Simulation summary

According to PBEsol, rhombohedral GaAlPSb [R3m] (under biaxial strain of -0.75% in the (0001) plane) has a mean atomic volume of 24.2 Å^3/atom.

At the PET-OMat-S (machine-learned potential) level, InGaAlSb3 [Cm] (Cm order with 57% unlike pairs) shows a mean atomic volume of 32.2 Å^3/atom.

According to r²SCAN, IrCu [P-6m2] (+1.5% biaxial strain in the (0001) plane) has a mean atomic volume of 13.5 Å^3/atom.

According to MEAM (force field), rhombohedral NiCu3 [R-3m] (under biaxial strain of +2% in the (0001) plane) has a mean atomic volume of 11.9 Å^3/atom.

Measurements on Rb2Se (Fm-3m) find a volume of 42.97 Å³/atom (diffraction). At the SCAN level, antifluorite Rb2Se [Fm-3m] shows a mean atomic volume of 42.9 Å^3/atom.

At the PBEsol level, trigonal CdZnSe2 [P3m1] shows a mean atomic volume of 25.2 Å^3/atom.

Experimentally, K3NaS2O8 (P-3m1) at ambient pressure has a volume of 14.59 Å³/atom (diffraction). According to PET-MAD-S 1.6 (machine-learned potential), glaserite K3NaS2O8 (under 2.5 GPa pressure) has a mean atomic volume of 13.6 Å^3/atom.

At the PET-OMat-S (machine-learned potential) level, Si3C2Sn [I-4m2] (at 10 GPa) shows a mean atomic volume of 14.0 Å^3/atom.

At the PBE level, rhombohedral Ga5AlN6 [R3] (under uniaxial strain of -1.6% in the [0001] direction) shows a mean atomic volume of 11.5 Å^3/atom.

According to LDA, hexagonal Nb2VN3 [P-6m2] (under 16 GPa pressure) has a mean atomic volume of 9.4 Å^3/atom.

According to WC, YIn2N3 [P-3m1] has a mean atomic volume of 13.3 Å^3/atom.

At the PET-MAD-S 1.6 (machine-learned potential) level, NbTaC2 [P4/mmm] shows a mean atomic volume of 11.2 Å^3/atom.

Measurements on Al (Fm-3m) find a volume of 16.41 Å³/atom (diffraction). According to PBEsol, body-centered cubic Al has a mean atomic volume of 16.6 Å^3/atom.

At the PET-OMAD-S (machine-learned potential) level, monoclinic InGa2AlAs4 [Cm] shows a mean atomic volume of 24.1 Å^3/atom.

At the SCAN level, tetragonal CdZnTe2 [P-4m2] shows a mean atomic volume of 31.4 Å^3/atom.

According to PET-MAD-S 1.6 (machine-learned potential), monoclinic NbTiGeSi3 [C2] has a mean atomic volume of 14.6 Å^3/atom.

According to PET-OMAD-S (machine-learned potential), monoclinic Sn3Si3C4Ge2 [Cm] (under biaxial strain of +3% in the (001) plane) has a mean atomic volume of 16.7 Å^3/atom.

According to r²SCAN+D3(BJ), hexagonal MoSeTe [P-6m2] has a mean atomic volume of 22.8 Å^3/atom.

According to LDA, trigonal MgSnN2 [P3m1] (under 10 GPa pressure) has a mean atomic volume of 12.8 Å^3/atom.

At the PET-MAD-S 1.6 (machine-learned potential) level, monoclinic Hf2GeSiO8 [C2/m] shows a mean atomic volume of 10.5 Å^3/atom.

According to PBE+D3, orthorhombic LiAlTe2 [Amm2] has a mean atomic volume of 26.2 Å^3/atom.

According to MACE-MPA-0 (machine-learned potential), rhombohedral PbSnCl4 [R-3m] (under biaxial strain of -3.6% in the (11-20) plane) has a mean atomic volume of 28.0 Å^3/atom.

According to MACE-MPA-0 (machine-learned potential), orthorhombic InGaSe2 [I222] has a mean atomic volume of 26.7 Å^3/atom.

According to MACE-MPA-0 (machine-learned potential), SbAl3P3As [Pmm2] has a mean atomic volume of 23.1 Å^3/atom.

At the RPBE level, HfNbO4 [P-4m2] shows a mean atomic volume of 11.4 Å^3/atom.

According to PBEsol, orthorhombic HfZrS4 [Pmmn] has a mean atomic volume of 19.8 Å^3/atom.

According to LAK, cubic Sr2HfFeO6 [Fm-3m] has a mean atomic volume of 12.4 Å^3/atom.

According to PBEsol, orthorhombic La2InAl2Sb [Imm2] (under biaxial strain of -1% in the (001) plane) has a mean atomic volume of 25.8 Å^3/atom.

According to PBE, tetragonal Sc4Mn3Ga16 [P4/mmm] has a mean atomic volume of 17.0 Å^3/atom.

In the lab, unstrained NiSi (Pnma) shows a volume of 12.15 Å³/atom (diffraction). At the PET-OMAD-S (machine-learned potential) level, MnP-type NiSi [Pnma] (under biaxial strain of +2% in the (001) plane) shows a mean atomic volume of 12.0 Å^3/atom.

As measured, HfSi (Pnma) has a volume of 16.97 Å³/atom (diffraction). According to PET-OMat-S (machine-learned potential), orthorhombic HfSi [Cmmm] (remark: doubtful: it relaxed to a cell whose proportions differ from the given one's by over 8%) has a mean atomic volume of 17.8 Å^3/atom.

When MoGe2 (Pnma) is measured, the volume is 15.65 Å³/atom (diffraction). At the RPBE level, MoGe2 [Pnma] shows a mean atomic volume of 16.3 Å^3/atom.